Q: What does HSE give for LiHg2TaF8 (P-1)?
A: The ΔEf is -2.67 eV atom⁻¹.

Q: What does r²SCAN+rVV10 give for NaYCl4 (P2/c)?
A: The ΔEf is -2.51 eV atom⁻¹.

Q: What does r²SCAN+rVV10 give for BaSb3 (C2/m)?
A: The ΔEf is -0.69 eV atom⁻¹.

Task: estimate the r²SCAN result for NaAcS2 (P3m1).
Answer: ΔEf -2.07 eV atom⁻¹

Q: What does r²SCAN give for LiLaSb2 (P4/nmm)?
A: The ΔEf is -1.06 eV atom⁻¹.

Q: What does r²SCAN give for BaTl7Pb (I4mm)?
A: The ΔEf is -0.11 eV atom⁻¹.

Q: What does r²SCAN give for Li4Rh (I4/mmm)?
A: The ΔEf is 0.21 eV atom⁻¹.

Q: What does r²SCAN give for Na3Cu3O2S (R-3m)?
A: The ΔEf is -0.75 eV atom⁻¹.

Q: What does r²SCAN give for Ca2GaGe3 (P6_3/mmc)?
A: The ΔEf is -0.51 eV atom⁻¹.

Q: What does r²SCAN+rVV10 give for LiCrS2 (P-3m1)?
A: The ΔEf is -1.31 eV atom⁻¹.

Task: estimate the r²SCAN result for Na6Nb3SbO4(PO4)6 (P1).
Answer: ΔEf -2.46 eV atom⁻¹

Q: What does r²SCAN give for LiPtAl (F-43m)?
A: The ΔEf is -0.66 eV atom⁻¹.

Task: estimate the r²SCAN result for Tb3ONSe2 (C2/m).
Answer: ΔEf -2.59 eV atom⁻¹

Task: estimate the rev-vdW-DF2 result for LiBH4 (P42/mnm).
Answer: ΔEf -0.34 eV atom⁻¹
When LiBH4 (Pnma) is measured, the formation enthalpy is -184 kJ/mol (298 K).

Task: estimate the HSE result for niobia (P2).
Answer: ΔEf -2.71 eV atom⁻¹
As measured, Nb2O5 (phase not stated) has a formation enthalpy of -454 kcal/mol (298 K).

Task: estimate the r²SCAN result for MgZnMo2O8 (C2/m).
Answer: ΔEf -2.23 eV atom⁻¹

Task: estimate the B3LYP result for BeWN2 (R3m).
Answer: ΔEf -0.82 eV atom⁻¹

Q: What does HSE give for LiTlSe (Pnma)?
A: The ΔEf is -0.84 eV atom⁻¹.

Q: What does r²SCAN+rVV10 give for RbZrS2F (P21/m)?
A: The ΔEf is -2.39 eV atom⁻¹.

Task: estimate the r²SCAN result for Cu6AlSn (Pmm2).
Answer: ΔEf -0.07 eV atom⁻¹

Task: estimate the r²SCAN+rVV10 result for CsHgBi (P4/nmm).
Answer: ΔEf -0.35 eV atom⁻¹

Q: What does r²SCAN+rVV10 give for chair graphane (CH)?
A: The ΔEf is -0.12 eV atom⁻¹.

Task: estimate the r²SCAN result for PtBe4Al (F-43m).
Answer: ΔEf -0.47 eV atom⁻¹

Task: estimate the r²SCAN result for LiMgCuSi2 (I-4m2).
Answer: ΔEf -0.07 eV atom⁻¹

Q: What does r²SCAN give for SrNi2 (P6/mmm)?
A: The ΔEf is 0.07 eV atom⁻¹.

Task: estimate the r²SCAN result for Rb2NaGaF6 (Fm-3m).
Answer: ΔEf -3.09 eV atom⁻¹

Task: estimate the r²SCAN result for Ti6AuSb (Pm-3).
Answer: ΔEf -0.41 eV atom⁻¹

Q: What does r²SCAN+D4 give for BiTeBr (P3m1)?
A: The ΔEf is -0.56 eV atom⁻¹.
When it is measured, the formation enthalpy is -127.2 kJ/mol (298 K, from decomposition vapour pressure data).

Task: estimate the r²SCAN result for BaSn2Bi (P4/mmm).
Answer: ΔEf -0.40 eV atom⁻¹

Q: What does rev-vdW-DF2 give for NH4OF5 (Fmm2)?
A: The ΔEf is -1.29 eV atom⁻¹.

Q: What does r²SCAN+rVV10 give for Li3Ga2 (R-3m)?
A: The ΔEf is -0.35 eV atom⁻¹.

Q: What does r²SCAN give for Sc3ZrCu4 (Im-3m)?
A: The ΔEf is -0.22 eV atom⁻¹.